DFT results

With HSE06 hybrid DFT, we obtain for Ge1 Pb2 S4 (P2₁/m) a formation energy of -0.48 eV/atom.

With r2SCAN+D3(BJ), we obtain for C₃₂H₃₄N₂O₂S₂ (P1̄) a lattice constant a of 5.022 Å, a density of 1.396 g/cm³ and a mean distance to the nearest neighbour of 1.165 Å. When it is measured, a = 5.055, b = 8.317, c = 16.473 Å (single crystal, 173 K, single-crystal X-ray diffraction, on the paper's own axes).

With MACE-MPA-0 (machine-learned potential), we obtain for N1 O2 Sc1 Zr1 (Imma) a volume of 12.8 Å³/atom.

With DFT-LDA, we obtain for Hf2TiPd4P4 (Pm) a computed band gap of 0.00 eV.

Calculations on paramontroseite vanadium dioxide (uniaxially strained by -1% along [001]) with DFT (PBEsol) yield a density of states within about 0.4 eV of the Fermi level of 0.512 states/eV per atom, a spin polarisation near the Fermi level of 85.63 %, a largest spin moment on one atom of 0.772 μB, an energy relative to the unstrained cell of 0.296 meV/atom and a uniaxial stress, positive in tension of -0.646 GPa.

Calculations on Bi4 Cs4 Hg1 Rb4 Zn1 (C2/m) (at 1 GPa) with DFT (PBEsol) yield a computed band gap of 0.50 eV.

With DFT (PBEsol), we obtain for TmInTe2 (R-3m) a formation energy of -0.88 eV/atom.

Calculations on In1 Ir2 Ta1 (P4/mmm) with RPA@PBEsol (remark: doubtful: it includes the strain energy of another functional's geometry) yield a formation energy of -0.34 eV/atom.

Calculations on Mn1 O6 Se1 Sr1 (P312) with DFT-LDA yield a largest spin moment on one atom of 2.546 μB, a magnetocrystalline anisotropy (positive for an easy axis) of 0.013 meV/atom, a magnetocrystalline anisotropy per volume (positive for an easy axis) of 0.165 MJ/m³ and an orbital moment of the most magnetic element of -0.011 μB.

With r2SCANh, we obtain for Ga2 Se1 Te1 (P3m1) (ordering with P3m1 symmetry, 33% of pairs unlike) a computed band gap of 1.08 eV. Experiment gives GaTe0.5Se0.5 (alloy, monoclinic, C2/m) a band gap of 1.8 eV (nanostructure, photoluminescence).

With GFN1-xTB (tight binding), we obtain for Al4 As6 B1 Ga1 (P3m1) (remark: without LO-TO splitting) a highest zone-center phonon frequency of 579 cm-1.

With DFT (PBEsol), we obtain for Ag3 F7 V1 (Cm) a volume of 14.1 Å³/atom.

With optPBE-vdW, we obtain for Mg1 Pb1 Se5 Sn3 (Cm) (uniaxially strained by -0.5% along [001]) a volume of 27.6 Å³/atom.

Calculations on Al3 As4 In1 (Pc) with sX-LDA yield a computed band gap of 1.72 eV.

With SCAN, we obtain for RbTaP2O8 (C2/m) (+1.5% uniaxial strain along [001]) an energy relative to the unstrained cell of 0.231 meV/atom and a uniaxial stress, positive in tension of 0.638 GPa.

With r2SCAN meta-GGA, we obtain for Al4 As1 B1 N4 (R3m) (at 1 GPa) a volume of 11.6 Å³/atom.

With DFT-LDA, we obtain for CdHg2Zn2S5 (R3m) (remark: doubtful: the gap is so narrow that the bands may be crossed or inverted) a computed smallest direct gap of 0.138 eV.

With DFT (PBEsol), we obtain for YAlO3 (Pnma) (+2% biaxial strain in the (100) plane) a computed band gap of 5.49 eV.

Calculations on Fe2 Pd1 Ti3 (P4/mmm) with DFT (PBEsol) yield an elastic constant C33 of 297.3 GPa, an elastic constant C44 of 65.61 GPa, a Poisson's ratio (Hill average) of 0.328, a longitudinal speed of sound in a polycrystal of 6.245 km/s, a transverse speed of sound in a polycrystal of 3.162 km/s and an elastic Debye temperature of 445.4 K.

Calculations on Cu2 Hg1 Se2 Si1 Te2 (Ama2) with r2SCAN meta-GGA yield a density of 6.291 g/cm³, a mean distance to the nearest neighbour of 2.467 Å, a lattice constant a of 8.248 Å, a lattice constant b of 8.404 Å and a lattice constant c of 11.71 Å.

With DFT (PBEsol), we obtain for Ir2Sn (Pnma) an elastic Debye temperature of 293.2 K.

Calculations on Mn1 P1 Sr1 (P4/nmm) (at 3 GPa) with PBEsol+SOC yield a density of states within about 0.2 eV of the Fermi level of 0.617 states/eV per atom, a largest spin moment on one atom of 1.546 μB and a largest orbital moment on one atom, in size of 0.021 μB.

With r2SCANh, we obtain for Cd2 Pb2 Se1 Te3 (Amm2) a computed band gap of 1.06 eV.

With PET-OMat-S (machine-learned potential), we obtain for Co1 Ni2 Pt1 W2 (P4mm) a formation energy of 0.01 eV/atom.

Calculations on SrHfO3 (Cmcm) (-1% uniaxial strain along [100]) with r2SCAN meta-GGA yield a volume of 20.8 Å³/atom.

Calculations on O4 Sn3 Zn1 (Amm2) with rVV10 yield a volume of 18.4 Å³/atom.

Calculations on Au2 Mo1 (P6/mmm) with rMGGAC yield a net magnetic moment of 0.31 μB/atom.

With TASK, we obtain for MoRu3 (Pmm2) (+2% uniaxial strain along [010], other dimensions held) a density of states within about 0.2 eV of the Fermi level of 0.874 states/eV per atom and a mean Fermi velocity of 4.911 10⁵ m/s.

With r2SCAN+D3(BJ), we obtain for Ag1 Ba1 Bi1 (P6₃/mmc) (under biaxial strain of +3% in the (112̄0) plane) a volume of 34.0 Å³/atom. Experiment gives unstrained Ag1 Ba1 Bi1 (P63/mmc) a volume of 32.17 Å³/atom (293 K, diffraction).

Calculations on tetragonal copper cadmium germanium selenide (uniaxially strained by +2.4% along [110]) with HSE06 hybrid DFT yield a computed smallest direct gap of 0.778 eV. Experimentally, unstrained Cu2CdGeSe4 (I-42m) has a band gap of 1.14 eV (powder, external quantum efficiency edge).

With r2SCAN meta-GGA, we obtain for MoCoNi2Si5 (Imm2) a formation energy of -0.29 eV/atom.

Calculations on Bi3 Sb1 Se1 Te5 (R3m) with rev-vdW-DF2 yield a computed smallest direct gap of 0.230 eV.